Computed values

| Compound | Symmetry | Case | Functional | Remark | Result | experiment |
|---|---|---|---|---|---|---|
| gamma-TiAl | P4/mmm | In substituting for Ti, 1 in 16 | r2SCAN+SOC | - | electronic density of states near the Fermi level (within about 0.4 eV) 0.759 states/eV per atom | - |
| Al2Ga3P2Sb3 | R3m | neutral antimony antisite on the gallium site (Sb_Ga) (next to 1 P and 3 Sb), simulation box of 30 atoms | r2SCAN+SOC | doubtful: the average over energy may be far from the value at the Fermi level itself, and can even change the other way | electronic density of states near the Fermi level (within about 0.4 eV) 0.091 states/eV per atom | - |
| AlTi3B4 | Pmmm | indium substituting for aluminum (In_Al), 1 of 4 replaced | OFR2 | - | electronic density of states near the Fermi level (within about 0.4 eV) 0.451 states/eV per atom | - |
| Rh5VSc2B2 | P4/mbm | neutral vanadium antisite on the rhodium site (14-fold site), simulation box of 40 atoms | OFR2 | doubtful | electronic density of states near the Fermi level (within about 0.4 eV) 0.460 states/eV per atom; spin polarisation in the vicinity of the Fermi level 4.62 %; net spin magnetic moment per cell 3.574 μB; largest local magnetic moment (spin contribution) 1.327 μB | - |
| CoSc2As | Amm2 | - | r²SCAN | - | electronic density of states near the Fermi level (within about 0.4 eV) 0.686 states/eV per atom; shear modulus (VRH average) 58.27 GPa; isotropic Young's modulus in the Voigt–Reuss–Hill (VRH) scheme 148.9 GPa; Hill-averaged Poisson ratio 0.277; polycrystalline longitudinal sound velocity 5.938 km s⁻¹; polycrystalline transverse sound velocity 3.296 km s⁻¹ | - |
| β-MoB2 | R-3m | W substituting for Mo, 1 in 8 | HSE06 | - | electronic density of states near the Fermi level (within about 0.4 eV) 0.244 states/eV per atom | - |
| Ca5InSi2 | Fmmm | neutral N interstitial, 32-atom cell | PBEsol | - | electronic density of states near the Fermi level (within about 0.4 eV) 0.579 states/eV per atom | - |
| Ga2Ir4ScMg | P4/mmm | - | LDA | - | electronic density of states near the Fermi level (within about 0.4 eV) 0.218 states/eV per atom | - |
| TiSc2N3 | I4/mmm | phosphorus substituting for nitrogen (P_N) (next to 5 Sc and 1 Ti), 1 of 15 replaced | HSE06 | - | electronic density of states near the Fermi level (within about 0.4 eV) 0.177 states/eV per atom | - |
| MoTa2Si2C5 | P3m1 | neutral tantalum antisite on the molybdenum site (Ta_Mo), simulation box of 40 atoms | r²SCAN | - | electronic density of states near the Fermi level (within about 0.4 eV) 0.392 states/eV per atom | - |
| Ta4Se7S | Pm | - | rev-vdW-DF2 | doubtful: the cells may differ in a second way, such as a distortion that only some of them made, so their differences needn't come from the stated change | electronic density of states near the Fermi level (within about 0.4 eV) 0.553 states/eV per atom; alloy formation enthalpy from the R3m parent compounds TaSe2 and TaS2 2.263 meV/atom | - |
| Al5Ag4Ni | Pm | neutral aluminum vacancy (V_Al) (site 4 of 5), simulation box of 40 atoms | HSE06 | - | electronic density of states near the Fermi level (within about 0.4 eV) 0.236 states/eV per atom | - |
| Ni3CuO4 | Fmmm | - | r2SCAN+rVV10 | - | electronic density of states near the Fermi level (within about 0.4 eV) 0.420 states/eV per atom; alloy formation enthalpy from the P42/mmc parent compounds CuO and NiO 0.105 meV/atom | - |
| La8SiSb5 | I-4 | neutral lanthanum vacancy (V_La) (3-fold site), simulation box of 28 atoms | r²SCAN | - | electronic density of states near the Fermi level (within about 0.4 eV) 0.786 states/eV per atom | - |
| Ge3Si6C | Imm2 | - | AM05 | doubtful: the average over energy may be far from the value at the Fermi level itself, and can even change the other way | electronic density of states near the Fermi level (within about 0.4 eV) 0.082 states/eV per atom | - |
| Al8CuPtRh2 | C222 | cobalt substituting for copper (Co_Cu), 1 of 4 replaced | PBEsol | - | electronic density of states near the Fermi level (within about 0.4 eV) 0.420 states/eV per atom | - |
| RhIrMo2 | Pmm2 | neutral rhodium vacancy (V_Rh), simulation box of 32 atoms | LDA | - | electronic density of states near the Fermi level (within about 0.4 eV) 0.811 states/eV per atom | - |
| Ga3Mn8Ge | Amm2 | - | PBEsol | - | electronic density of states near the Fermi level (within about 0.4 eV) 0.947 states/eV per atom; spin polarisation in the vicinity of the Fermi level 20.35 %; largest local magnetic moment (spin contribution) 2.354 μB; alloy formation enthalpy from the I4/mmm parent compounds Mn2Ge and Mn2Ga -3.530 meV/atom | - |
| ScHfMo4 | F-43m | neutral Mo-on-Hf antisite, 24-atom cell | PBEsol | - | electronic density of states near the Fermi level (within about 0.4 eV) 0.700 states/eV per atom | - |
| Heusler AlCo2Ta | - | - | r2SCAN+rVV10 | - | electronic density of states near the Fermi level (within about 0.4 eV) 0.208 states/eV per atom; spin polarisation in the vicinity of the Fermi level 97.52 %; largest local magnetic moment (spin contribution) 1.172 μB | ordered moment 0.75 μB (for Co) |
| Ru2Si | Pnma | - | BEEF-vdW | - | electronic density of states near the Fermi level (within about 0.4 eV) 0.843 states/eV per atom | - |
| Mo4W3HfN8 | Pm | carbon substituting for nitrogen (C_N) (site 2 of 8), 1 of 16 replaced | r²SCAN | - | electronic density of states near the Fermi level (within about 0.4 eV) 0.348 states/eV per atom | - |
| GaMg2 | P31c | indium substituting for gallium (In_Ga) (site 1 of 2), 1 of 18 replaced | OFR2 | - | electronic density of states near the Fermi level (within about 0.4 eV) 0.329 states/eV per atom | - |
| GdMnSi | P4/nmm | - | PBEsol | - | electronic density of states near the Fermi level (within about 0.4 eV) 0.842 states/eV per atom; spin polarisation in the vicinity of the Fermi level -19.91 %; largest local magnetic moment (spin contribution) 6.906 μB | - |
| Sc2Ru3Sn | P-3m1 | Ir substituting for Ru (next to 6 Sc and 2 Sn), 1 in 18 | r²SCAN | - | electronic density of states near the Fermi level (within about 0.4 eV) 0.664 states/eV per atom | - |
| AuAl | Pnma | Zn substituting for Al, 25% Zn | r²SCAN | - | electronic density of states near the Fermi level (within about 0.4 eV) 0.214 states/eV per atom | - |
| MgRuNiAl | F-43m | neutral Al-on-Ni antisite, 32-atom cell | PBEsol | - | electronic density of states near the Fermi level (within about 0.4 eV) 0.344 states/eV per atom | - |
| PtY2Si3 | Fmmm | - | OFR2 | - | electronic density of states near the Fermi level (within about 0.4 eV) 0.350 states/eV per atom | - |
| La2Rh4Ge3Si | P-4m2 | neutral Ge-on-Rh antisite (site 1 of 3), 40-atom cell | HSE06 | - | electronic density of states near the Fermi level (within about 0.4 eV) 0.482 states/eV per atom | - |
| AlPd4Mg3 | I4/mmm | neutral palladium antisite on the magnesium site (Pd_Mg) (14-fold site), simulation box of 32 atoms | r²SCAN | - | electronic density of states near the Fermi level (within about 0.4 eV) 0.359 states/eV per atom | - |
| BaCaZn2Ga2 | P-3m1 | - | r²SCAN | - | electronic density of states near the Fermi level (within about 0.4 eV) 0.448 states/eV per atom | - |
| NiIrGe2Si2 | R-3m | - | LDA | - | electronic density of states near the Fermi level (within about 0.4 eV) 0.325 states/eV per atom | - |